{"compound": "LaPtSbO6", "space_group": "P-31m", "method": "HSE06", "computed band gap [eV]": 2.52}
{"compound": "KAg2AsCl6", "space_group": "#148", "method": "WC", "volume [Å³ per atom]": 28.2}
{"compound": "scandium aluminum nitride (ScAl4N5)", "space_group": "#71", "method": "HSE06", "computed band gap [eV]": 3.05, "observed": "Sc0.20Al0.80N (wurtzite, P63mc): band gap = 5.4 eV (film, optical absorption)"}
{"compound": "COTe", "space_group": "R3m", "method": "RPA@r2SCAN", "formation energy [eV per atom]": -0.15}
{"compound": "TiCu2Zn", "space_group": "P4/mmm", "method": "GGA-PBEsol", "density of states within about 0.2 eV of the Fermi level [states/eV per atom]": 0.792, "mean Fermi velocity [10⁵ m/s]": 4.340}
{"compound": "scandium germanide (Sc5Ge3)", "space_group": "#193", "system": "+3% biaxial strain in the (0001) plane, other dimensions held", "method": "MS0", "remark": "doubtful: the average over energy may be far from the value at the Fermi level itself, and can even change the other way", "density of states within about 0.4 eV of the Fermi level [states/eV per atom]": 0.620}
{"compound": "In3Al2PSb4", "space_group": "#5", "system": "+3% biaxial strain in the (001) plane", "method": "r2SCAN50", "computed band gap [eV]": 2.68}
{"compound": "vanadium titanium oxide (V2Ti2O7)", "space_group": "#227", "method": "CHGNet 0.3.0 (machine-learned potential)", "volume [Å³ per atom]": 10.4}
{"compound": "Ta-V compound Ta4V5", "space_group": "#139", "method": "PET-OMAD-S (machine-learned potential)", "volume [Å³ per atom]": 15.1}
{"compound": "BaTl2O4", "space_group": "Cmcm", "method": "HSE06", "computed smallest direct gap [eV]": 1.326}
{"compound": "Y4CoCuS2", "space_group": "Amm2", "system": "-1.5% biaxial strain in the (001) plane", "method": "r²SCAN", "density of states within about 0.2 eV of the Fermi level [states/eV per atom]": 0.635, "energy relative to the unstrained cell [meV/atom]": 6.317, "mean in-plane stress, positive in tension [GPa]": -3.094}
{"compound": "strontium calcium scandium oxide (SrCa2Sc4O9)", "space_group": "#155", "method": "GGA-PBEsol", "remark": "doubtful", "hole mass (harmonic mean over directions) [m_e]": 2.468}
{"compound": "C12H4F4Cl2O2", "space_group": "#2", "method": "PET-MAD-S 1.6+D3(BJ) (machine-learned potential)", "shear modulus (Hill average) [GPa]": 4.01, "Young's modulus (Hill average) [GPa]": 10.66, "Poisson's ratio (Hill average)": 0.329}
{"compound": "SrPbMgH6", "space_group": "P3m1", "system": "+2.4% shear strain between [0001] and [1-100]", "method": "GGA-PBEsol", "onset of strong absorption (10 per μm) [eV]": 2.597, "reflectance at 589 nm [%]": 31.77, "refractive index at 589 nm": 3.580, "extinction coefficient at 589 nm": 0.103, "refractive index at 193 nm": 1.466, "extinction coefficient at 193 nm": 1.781}
{"compound": "potassium niobium sulfide (KNbS3)", "space_group": "#38", "system": "-1.2% uniaxial strain along [001]", "method": "r²SCAN", "remark": "doubtful: it relaxed to a cell whose proportions differ from the given one's by over 8%", "energy relative to the unstrained cell [meV/atom]": 0.280, "uniaxial stress, positive in tension [GPa]": -0.144}
{"compound": "sodium lithium scandium sulfide (NaLiSc2S4)", "space_group": "#156", "system": "-1.5% biaxial strain in the (0001) plane", "method": "HSE06", "electron effective mass [electron masses]": 0.72}
{"compound": "Pt-Cu compound Pt7Cu", "space_group": "#225", "system": "+2% biaxial strain in the (001) plane", "method": "r²SCAN", "density [g/cm³]": 19.64, "mean distance to the nearest neighbour [Å]": 2.755, "shortest distance from Cu to its first shell of neighbours [Å]": 2.755, "longest distance from Cu to its first shell of neighbours [Å]": 2.817, "strain normal to the (001) plane [%]": -2.556, "observed": "unstrained Pt7Cu (kitagohaite, Ca7Ge type, Fm-3m): density = 19.958 g/cm³ (calculated from X-ray cell)"}
{"compound": "calcium titanium bromide (CaTiBr6)", "space_group": "#148", "method": "HSE06", "computed smallest direct gap [eV]": 2.407, "median energy of the optical transitions [eV]": 6.412}
{"compound": "Pd-Au-Sn compound PdAuSn6", "space_group": "#148", "method": "SevenNet-0 (machine-learned potential)", "formation energy [eV per atom]": -0.21}
{"compound": "Mo4GaGeC2", "space_group": "#187", "system": "-4.5% uniaxial strain along [0001], other dimensions held", "method": "GGA-PBEsol", "computed band gap [eV]": 0.00}
{"compound": "VPd4Si5", "space_group": "P3m1", "method": "r²SCAN", "density [g/cm³]": 6.417, "mean distance to the nearest neighbour [Å]": 2.447, "lattice constant a [Å]": 3.896, "lattice constant c [Å]": 12.14, "mean distance from the Pd site to its 8 nearest neighbours [Å]": 2.539}
{"compound": "MgPbSSe", "space_group": "R3m", "method": "LDA", "formation energy [eV per atom]": -0.92}
{"compound": "Mg-Y-Ag compound MgYAg2", "space_group": "#123", "method": "HSE06", "computed band gap [eV]": 0.00}
{"compound": "K2MoO4 (dipotassium molybdate)", "space_group": "#227", "method": "r²SCAN", "volume [Å³ per atom]": 17.5, "observed": "K2MoO4 (C2/m): volume = 18.21 Å³/atom (diffraction)"}
{"compound": "SnCdTeSe", "space_group": "#123", "method": "HSE06", "computed band gap [eV]": 0.00}
{"compound": "Sc3InGa2Al4Sb10", "space_group": "C2", "method": "HSE06", "mean distance from the Sb site to its 4 nearest neighbours [Å]": 2.744}
{"compound": "AuCl3 (gold(III) chloride)", "space_group": "#14", "method": "HSE06+D3(BJ)", "computed smallest direct gap [eV]": 2.533, "median energy of the optical transitions [eV]": 6.006}
{"compound": "cobalt palladium hafnium silicide (CoPdHf3Si4)", "space_group": "#8", "method": "PET-OMat-S (machine-learned potential)", "formation energy [eV per atom]": -0.73}
{"compound": "ruthenium nickel silicide (Ru2NiSi2)", "space_group": "#107", "method": "MACE-MPA-0 (machine-learned potential)", "lowest optical phonon at the zone centre (negative if imaginary) [cm⁻¹]": 89.60}
{"compound": "Ge3Pb4C5", "space_group": "#156", "method": "LAK", "remark": "doubtful: it includes the strain energy of another functional's geometry", "formation energy [eV per atom]": 1.06}
{"compound": "Pt (platinum)", "space_group": "#229", "method": "r²SCAN", "density [g/cm³]": 20.93, "mean distance to the nearest neighbour [Å]": 2.719, "lattice constant a [Å]": 3.140, "mean distance from the Pt site to its 8 nearest neighbours [Å]": 2.719, "observed": "Pt (cubic, Fm-3m): density = 21.5 g/cm³ (298 K)"}
{"compound": "Sr2MgAg4Ga3", "space_group": "P-4m2", "method": "GGA-PBEsol", "formation energy [eV per atom]": -0.32}